First-principles data

At the r2SCAN level, orthorhombic Nb₆AuBi in Cmcm, no. 63 shows a D(E_F) of 0.76 per eV per atom.

At the r2SCAN level, Cu3Au-type VIr₃ shows a ρ of 18.85 g cm⁻³, an energy above the lowest-energy combination of other phases of 19 meV/atom, a cohesive energy of 7.05 eV atom⁻¹ and a D(E_F) of 0.44 per eV per atom.

According to r2SCAN+rVV10, trigonal Na₂NiPt₂Si₃ in P3m1, no. 156 has a magnetic moment of 0.00 μB per atom.

At the HSE06 level, Li18Cd11Sn9AsHS39 in P1 shows a calculated minimum direct band gap of 2.75 eV and a calculated energy gap including spin-orbit interaction of 2.74 eV.

At the the study of a defect (r2SCAN, against HSE06's band edges, with one trapped carrier's self-interaction removed) level, the Ca_Y defect in trigonal NaY₂CuO₄ in P3̄m1, no. 164 shows a defect formation enthalpy at mid-gap E_F under the growth conditions most favourable to the defect of -0.82 eV.

At the r2SCAN+rVV10 level, the (331) surface of Ti2MoHg in Fm-3m shows a work function φ of 4.27 eV.

At the HSE06+D3 level, tetragonal Cu₂AuPS₄ in I4̄, no. 82 shows a calculated minimum direct band gap of 2.05 eV, a calculated energy gap including spin-orbit interaction of 1.99 eV, a ρ of 5.60 g cm⁻³ and an energy above the lowest-energy combination of other phases of 68 meV/atom.

At the r2SCAN+rVV10 level, tetragonal CsSrSb in P4/nmm, no. 129 shows a ρ of 4.01 g cm⁻³, an energy above the lowest-energy combination of other phases of -49 meV/atom and a cohesive energy of 2.83 eV atom⁻¹.

According to r2SCAN, trigonal CoCuGa₂Ge in P3m1, no. 156 has a ρ of 7.86 g cm⁻³, a cohesive energy of 3.71 eV atom⁻¹ and a D(E_F) of 0.251 per eV per atom.

At the r2SCAN level, rhombohedral CoNi₄Be₅ in R3̄m, no. 166 shows a cell volume per atom of 8.6 Å3/atom.

According to r2SCAN+rVV10, orthorhombic IrPtB in Pnma, no. 62 has a calculated band gap E_g of 0.00 eV.

According to r2SCAN+rVV10, tetragonal Al₂Ge₂TeO₁₀ in P4₂/mnm, no. 136 has a G of 149 GPa and a Young's modulus (Y) of 371 GPa.

According to r2SCAN+rVV10, the (110) surface plane of tetragonal PbTiSnO₆ in P4₂nm, no. 102 has an ionization potential (semilocal DFT) of 7.73 eV and a semilocal electron affinity χ = E_vac − E_C of 5.97 eV.

At the r2SCAN level, cubic Ta₄Ni₇Al₄ in P4̄3m, no. 215 shows a ΔE_f of -0.42 eV atom⁻¹.

According to r2SCAN, rhombohedral barium orthovanadate (Ba₃V₂O₈) in R3̄m, no. 166 has a cell volume per atom of 15.9 Å3/atom. Experiment gives Ba3V2O8 (R-3m) a volume of 15.88 Å³/atom (diffraction).

According to r2SCAN, the neutral V_Co defect in cubic MnCoNiSi in F4̄3m, no. 216 has a change in net magnetic moment per vacancy of -1.88 μB.

At the r2SCAN level, M-fergusonite praseodymium orthoniobate shows a ρ of 6.01 g cm⁻³ and an energy above the lowest-energy combination of other phases of -98 meV/atom.

At the r2SCAN level, interstitial H in ZrCo3B2 in R-3m (remark: in a cell of 18 atoms) shows a H binding energy (one added atom) of -0.23 eV and a ΔV_rel(H_i) of 2.6 Å³.

According to r2SCAN, hexagonal ErBeAl in P6₃mc, no. 186 has a bulk elastic modulus of 82 GPa.

According to r2SCAN, L12 ZrRh₃ has a magnetic moment of 0.00 μB per atom.

According to r2SCAN, orthorhombic WRe in Amm2, no. 38 has a calculated band gap E_g of 0.00 eV.

At the r2SCAN level, hexagonal Sm₂BiSb in P6₃/mmc, no. 194 shows a cell volume per atom of 32.9 Å3/atom.

At the r2SCANh level, triclinic La₁₆SmIr₁₅O₄₈ in P1̄, no. 2 shows a cell volume per atom of 12.8 Å3/atom.

At the r2SCAN+rVV10 level, trigonal K₂Sc₉Te₁₀ in P3̄m1, no. 164 shows a G of 26 GPa and a Young's modulus (Y) of 66 GPa.

At the HSE06 level, triclinic TlSr₂InV₂O₁₀ in P1̄, no. 2 shows a calculated minimum direct band gap of 4.13 eV.

At the r2SCAN+rVV10 level, the (310) surface plane of cubic ZnSc₂Se₄ in Fd3̄m, no. 227 shows a surface energy of 0.79 J m⁻².

According to HSE06, monoclinic K₃ScBr₆ in P2₁/c, no. 14 has a calculated minimum direct band gap of 4.85 eV and a calculated energy gap including spin-orbit interaction of 4.69 eV.

According to r2SCAN, the (111) surface plane of Cr3Si-type V₃Ni has a work function φ of 3.95 eV.

According to r2SCAN, orthorhombic Mg₉Te₂Se₅S₂ in Pmn2₁, no. 31 has a magnetic moment of 0.00 μB per atom.

At the r2SCAN+rVV10 level, trigonal Cs₇Sc₁₅S₂₄ in P3̄1m, no. 162 shows a cell volume per atom of 24.4 Å3/atom.

At the r2SCAN+rVV10 level, tetragonal BaW₃ReN₅ in P4mm, no. 99 shows a G of 155 GPa and a Young's modulus (Y) of 371 GPa.

At the r2SCAN+rVV10 level, monoclinic ScHfO₃F in P2₁/c, no. 14 shows a magnetic moment of 0.00 μB per atom.